{"formula": "anatase-type ZrO2", "xc": "LDA", "calculated band gap [eV]": 3.8, "lab value": "ZrO2 (phase not stated): band gap = 5.8 eV (indirect)"}
{"formula": "Ag1 Al1", "sg": "P-6m2, No. 187", "xc": "GGA-PBE", "formation energy [eV/atom]": -0.1}
{"formula": "Cu1 O4 S1", "sg": "I-4, No. 82", "xc": "PET-OMat-S (machine-learned potential)", "volume [Å³/atom]": 14, "lab value": "Cu1 O4 S1 (Pnma): volume = 11.36 Å³/atom (diffraction)"}
{"formula": "Ga2 O3", "sg": "R-3, No. 148", "xc": "GGA-PBEsol", "lattice constant a [Å]": 5.035, "lattice constant c [Å]": 13.90, "density [g/cm³]": 6.118, "mean distance to the nearest neighbour [Å]": 1.919, "shortest distance from O to its first shell of neighbours [Å]": 1.899, "longest distance from O to its first shell of neighbours [Å]": 2.155, "lab value": "Ga2 O3 (alpha, R-3c): density = 6.44 g/cm³"}
{"formula": "Li2ScAlO4", "sg": "P-3m1", "xc": "GGA-PBE", "calculated smallest direct gap [eV]": 3.496}
{"formula": "B1 Ru2 Sb1", "sg": "P21, No. 4", "xc": "GGA-PBE", "mean distance from the Ru site to its first shell of neighbours [Å]": 2.214}
{"formula": "Ba1 Hf3 O9 Sr2", "sg": "P-3m1, No. 164", "xc": "r²SCAN", "formation energy [eV/atom]": -3.7}
{"formula": "ordered Mg0.2Zn0.8O", "sg": "Cm, No. 8", "case": "-0.5% isotropic strain within the (100) plane", "xc": "rigid-ion Morse (force field)", "volume [Å³/atom]": 12}
{"formula": "GeSi3O8", "sg": "Immm", "case": "+4.5% shear strain between [010] and [100]", "xc": "PET-OMat-S (machine-learned potential)", "lowest optical phonon at the zone centre (negative if imaginary) [cm⁻¹]": 181.9}
{"formula": "Cd1 Se1 Te3 Zn3", "sg": "Pmm2, No. 25", "xc": "GGA-PBEsol", "remark": "without LO-TO splitting", "highest zone-center phonon frequency [cm-1]": 203}
{"formula": "Co1 Mn1 Ni1", "sg": "P3m1, No. 156", "case": "+3% isotropic strain within the (0001) plane", "xc": "MEAM (force field)", "volume [Å³/atom]": 12}
{"formula": "BaSr2Ru3O9", "sg": "P4/mmm", "xc": "GGA-PBE", "net magnetic moment [μB/atom]": 0.4}
{"formula": "Cd1 La2 Te4", "sg": "I-42d, No. 122", "xc": "revPBE+D3(BJ)", "remark": "doubtful: it includes the strain energy of another functional's geometry", "formation energy [eV/atom]": -1.2}
{"formula": "Al1 Ga1 S6 Sc2", "sg": "Cm, No. 8", "xc": "optB88-vdW", "mean electron effective mass [m_e]": 0.40}
{"formula": "Ca3 O4 V1", "sg": "Pm-3m, No. 221", "xc": "GGA-PBE", "net magnetic moment [μB/atom]": 0.0}
{"formula": "Cl1 Cu3 S3 Te1", "sg": "R3m, No. 160", "case": "+2% isotropic strain within the (0001) plane", "xc": "GGA-PBEsol", "calculated band gap [eV]": 0.7}
{"formula": "ordered Mg0.25Zn0.75O", "sg": "P3m1, No. 156", "case": "+1% isotropic strain within the (0001) plane", "xc": "r²SCAN", "calculated smallest direct gap [eV]": 1.599, "lab value": "Mg0.25Zn0.75O (alloy, wurtzite, P63mc): band gap = 3.8 eV (film, 300 K, optical absorption)"}
{"formula": "Cd3 Se1 Te2", "sg": "P3m1, No. 156", "case": "-1.2% [0001] uniaxial strain", "xc": "HSE06@PBE", "calculated smallest direct gap [eV]": 1.107}
{"formula": "InGaAl2N4", "sg": "Pm", "xc": "GW (G0W0 from PBEsol)", "calculated smallest direct gap [eV]": 2.789}
{"formula": "Se1 Sn1 Te1", "case": "2D sheet", "xc": "GGA-PBE", "density of states within about 0.2 eV of the Fermi level [states/eV per atom]": 0.714}
{"formula": "wurtzite CuI", "case": "+1% [0001] uniaxial strain", "xc": "GGA-PBE", "lattice constant a [Å]": 4.277, "lattice constant c [Å]": 7.129, "density [g/cm³]": 5.600, "mean distance to the nearest neighbour [Å]": 2.637, "shortest distance from I to its first shell of neighbours [Å]": 2.637, "longest distance from I to its first shell of neighbours [Å]": 2.640, "lab value": "unstrained CuI (F-43m): density = 5.63 g/cm³ (298 K); unstrained CuI (β (wurtzite), P63mc): a = 4.31 Å (high-temperature phase, stable 402-440 C, high-temperature X-ray diffraction)"}
{"formula": "HfZrTi2O8", "sg": "Cm", "case": "-3% uniaxial strain along [010]", "xc": "GGA-PBEsol", "lowest optical phonon at the zone centre (negative if imaginary) [cm⁻¹]": 96.65, "mean electronic relative permittivity": 4.897, "long-wavelength refractive index (mean over directions)": 2.213}
{"formula": "Ba1 S6 Sr1 Zr2", "sg": "P-6m2, No. 187", "xc": "GGA-PBEsol", "remark": "doubtful: it includes the strain energy of another functional's geometry", "formation energy [eV/atom]": -1.8}
{"formula": "Bi1 O4 P1", "sg": "Pbcn, No. 60", "case": "fixed BiVO4 cell", "xc": "GGA-PBE", "mean distance to the nearest neighbour [Å]": 1.717, "mean distance from the P site to its 4 nearest neighbours [Å]": 1.574}
{"formula": "Al3 Cu2 Ir1", "sg": "P4/mmm, No. 123", "xc": "SCAN", "remark": "doubtful: it includes the strain energy of another functional's geometry", "formation energy [eV/atom]": -0.6}
{"formula": "Ta2 Ti1 W3", "sg": "P2/m, No. 10", "case": "+2.4% isotropic strain within the (100) plane", "xc": "r²SCAN", "longest distance from W to its first shell of neighbours [Å]": 3.268, "strain normal to the (100) plane [%]": -2.138}
{"formula": "C1 Hf2 N1", "sg": "C2/m, No. 12", "case": "chemically ordered, C2/m", "xc": "GGA-PBE", "formation energy [eV/atom]": -1.4}
{"formula": "ordered Ge0.5Si0.5C", "sg": "P63mc, No. 186", "xc": "GGA-PBEsol", "hole mass (harmonic mean over directions) [m_e]": 0.542}
{"formula": "Bi1 Cd1 P1 Sn1", "sg": "R3m, No. 160", "xc": "PW91", "calculated band gap [eV]": 0.0}
{"formula": "Co2 Ge1 Ni2 Si1", "sg": "P3m1, No. 156", "xc": "GGA-PBE", "volume [Å³/atom]": 11}
{"formula": "MnCl2", "sg": "Fm-3m", "xc": "LDA+U", "remark": "not the ground state; doubtful: it includes the strain energy of another functional's geometry", "energy relative to the R-3m structure [meV/atom]": 247.8}
{"formula": "Ag1 P1 Se2", "sg": "C2/m, No. 12", "xc": "GGA-PBE", "formation energy [eV/atom]": 0.0}